Simulation summary

## ErFeO3 orthoferrite
PBEsol results
remark: 4f levels left out
calculated E_g^dir: 0.33 eV
lab value: ErFeO3 (Pnma): band gap 2.1 eV (nanostructure)